Computed values

Task: estimate the GW (G0W0 from HSE06) result for monoclinic Zr2P3NO13 in Cc (start: HSE06).
Answer: theoretical band gap 4.95 eV

Q: What does r2SCAN give for trigonal Mn4Si3 in P-31m?
A: The theoretical band gap is 0.00 eV.

Task: estimate the r²SCAN+rVV10 result for hexagonal Fr6Te2S in P-62m.
Answer: bulk modulus 15 GPa

Task: estimate the r²SCAN+rVV10 result for tetragonal Ca6ScBi3N2 in I4/mmm (non-spin-polarized).
Answer: volume 24.6 Å³/atom

Task: estimate the r²SCAN+U result for orthorhombic CuGaVO5 in Pnma.
Answer: net magnetic moment 0.00 μB/atom

Task: estimate the r2SCAN result for SrCd2O3 in Cmcm.
Answer: formation energy -1.77 eV/atom

Task: estimate the r2SCAN result for the monoclinic Li2YMn2Zr2N6H(010) surface in Cm.
Answer: surface energy 1.85 J/m2

Task: estimate the r2SCAN result for monoclinic V3Fe3Sn4 in Cm.
Answer: density 7.41 g/cm³, energy above competing phases 95 meV/atom, cohesive energy 4.11 eV/atom and states at Fermi level 0.49 per eV per atom

Q: What does r2SCAN give for orthorhombic SrZnSn5 in Cmc21?
A: The formation energy is -0.22 eV/atom.

Task: estimate the r2SCAN result for cubic TiW in Pm-3m.
Answer: density 12.14 g/cm³, cohesive energy 6.19 eV/atom and states at Fermi level 1.713 per eV per atom

Task: estimate the r²SCAN+rVV10 result for tetragonal SmBiMoO5 in P4/mmm (remark: 4f moments left out).
Answer: largest atomic moment 0.90 μB, magnetisation 0.00 T and lead of parallel spins over the best other order -10 meV per magnetic atom

Task: estimate the r²SCAN+rVV10 result for orthorhombic NbFeNiAs in Cmcm.
Answer: density 8.39 g/cm³, energy above competing phases 90 meV/atom, cohesive energy 5.29 eV/atom and states at Fermi level 0.59 per eV per atom

Task: estimate the r2SCAN result for orthorhombic SrCuIn5 in Cmcm.
Answer: net magnetic moment 0.00 μB/atom

Task: estimate the harmonic phonons (r²SCAN+U+rVV10, with PBEsol+U's Born charges) result for orthorhombic copper germanate in Pmma.
Answer: lowest optical phonon at Γ (negative if imaginary) by r2SCAN+U 58 cm⁻¹, highest phonon at Γ without the LO shift by r2SCAN+U 865 cm⁻¹, lowest phonon among the waves that double the cell (negative if imaginary) by r2SCAN+U 40 cm⁻¹, most imaginary phonon (negative, or 0 if there is none) by r2SCAN+U 0 cm⁻¹, top of the phonon spectrum by r2SCAN+U 882 cm⁻¹ and mean phonon frequency by r2SCAN+U 394 cm⁻¹
In experiments on CuGeO3 (Pmma), the highest zone-centre phonon is 879 cm⁻¹ (Raman scattering).

Task: estimate the r2SCAN result for hexagonal ReRu in P-6m2.
Answer: formation energy -0.08 eV/atom

Task: estimate the r²SCAN+rVV10 result for triclinic Te2S3 in P1.
Answer: formation energy 0.02 eV/atom

Q: What does r²SCAN+U give for the orthorhombic Mg2VO3(130) surface in Ibam?
A: The surface energy is 1.53 J/m2.

Task: estimate the Boltzmann equation in PET-MAD, on a structure that the potential relaxed and DFT didn't result for chalcopyrite ZnGeSb2 (temperature: 300).
Answer: mean lattice thermal conductivity at 300 K by the Boltzmann equation in a learned potential 17.71 W/(m K), lattice thermal conductivity in its best direction at 300 K by the Boltzmann equation in a learned potential 17.94 W/(m K), lattice thermal conductivity in its worst direction at 300 K by the Boltzmann equation in a learned potential 17.23 W/(m K), ratio of the best direction's lattice thermal conductivity to the worst's at 300 K by the Boltzmann equation in a learned potential 1.04, mean lattice thermal conductivity with one isotope of each element at 300 K by the Boltzmann equation in a learned potential 18.13 W/(m K) and mean width of the phonons, as a share of their frequency, at 300 K by the Boltzmann equation in a learned potential 0.64 %

Q: What does r²SCAN+rVV10 give for the tetragonal ferrous sulfide(001) surface?
A: The work function is 4.94 eV.

Q: What does r²SCAN+rVV10 give for trigonal NiCoMnMo4B7N7SeS7Cl6 in P3 (remark: the magnetic order is undecided)?
A: The largest atomic moment is 4.48 μB, the magnetisation is 0.00 T and the lead of parallel spins over the best other order is -3 meV per magnetic atom.

Task: estimate the r2SCAN result for monoclinic YSc2Ge in P21/c.
Answer: density 4.40 g/cm³, energy above competing phases 32 meV/atom, cohesive energy 4.62 eV/atom and states at Fermi level 0.63 per eV per atom

Q: What does r2SCAN give for wurtzite-derived Mg2SbN3?
A: The shear modulus is 65 GPa and the Young's modulus is 165 GPa.

Q: What does r2SCAN give for orthorhombic Ba2ZnZrS5 in Pnma?
A: The formation energy is -1.89 eV/atom.

Task: estimate the r2SCAN result for hexagonal LaRh in P63/mmc.
Answer: formation energy -0.81 eV/atom
In the lab, LaRh (Cmcm) shows a formation enthalpy of -113 kJ/mol (298 K, high temperature calorimetry).